DFT-PBE predicts that CaPt3 (space group Pm-3m) has a V/N of 17.2 Å3/atom.

DFT-r2SCAN predicts that MnLiAs (space group #129) has a V/N of 18.2 Å3/atom. In the lab, MnLiAs (P4/nmm) shows a volume of 18.72 Å³/atom (diffraction).

r2SCAN+rVV10 predicts that Ga4FeAs4Se (space group #8) has a V/N of 22.5 Å3/atom.

r2SCAN+rVV10 predicts that SiOSe (space group #14) has a V/N of 20.9 Å3/atom.

r2SCAN+rVV10 gives H3O7UV (space group #14) a V/N of 11.4 Å3/atom.

DFT-r2SCAN predicts that YbBaNa3N (space group #156) has a V/N of 31.7 Å3/atom.

r2SCAN+rVV10 predicts that barium chloroiodide (BaICl) (space group #62) has a V/N of 34.3 Å3/atom.

DFT-HSE06 predicts that wurtzite boron phosphide has a V/N of 11.6 Å3/atom. When BP (F-43m) is measured, the volume is 11.68 Å³/atom (diffraction).

DFT-r2SCAN predicts that GaNaGeO4 (space group #82) has a V/N of 14.2 Å3/atom.

DFT-r2SCAN predicts that PaGeSb (space group P4/nmm) has a V/N of 24.8 Å3/atom.

r2SCAN+D4 gives Cd2At2I2O12 (space group #4) a V/N of 15.3 Å3/atom.

r2SCAN+rVV10 gives ZnIBr3 (space group #70) a V/N of 33.8 Å3/atom.

vdW-DF-cx gives SnS (space group P21/m) a V/N of 23.4 Å3/atom. Experiment gives SnS (Pnma) a volume of 24.31 Å³/atom (diffraction).

r2SCAN+rVV10 predicts that H20Si17O7F14 (space group P1) has a V/N of 14.9 Å3/atom.

DFT-HSE06 gives Pb2SrSb2 (space group #164) a V/N of 36.8 Å3/atom.

DFT-r2SCAN gives Sr2LaBiO6 (space group P21/c) a V/N of 15.9 Å3/atom.